Computed values

- HfGeTe (P4/nmm): r2SCAN meta-GGA volume 23.6 Å3/atom [lab value: volume 21.22 Å³/atom (diffraction)]
- LuCuS2 (lutetium copper sulfide) (P21/c): r2SCAN+rVV10 (remark: without LO-TO splitting) highest Γ-point phonon frequency 338 1/cm
- NaNbN2 (sodium niobium nitride) (P2/c): r2SCAN meta-GGA E_form -1.00 eV per atom
- Nb2PbCCl2 (P-3m1): r2SCAN+rVV10, for the best-conducting or the mean polarisation ħω_p of the lowest plasmon (most conductive polarisation or polarisation average) 8.65 eV
- Li7Zn5Ge3 (P3m1): r2SCAN, from the optical spectrum free-carrier plasma frequency ωp 3.46 eV
- BaZn3S4 (barium zinc sulfide) (I-4m2): r2SCAN meta-GGA net magnetization 0.00 μB per atom
- AgAl2 (I4/mmm): DFT (PBEsol) E_form -0.02 eV per atom
- LaTh2 (I4/mmm): r2SCAN meta-GGA mass density 10.05 g/cm3, cohesive energy 5.23 eV per atom, total DOS at the Fermi energy 1.508 per eV per atom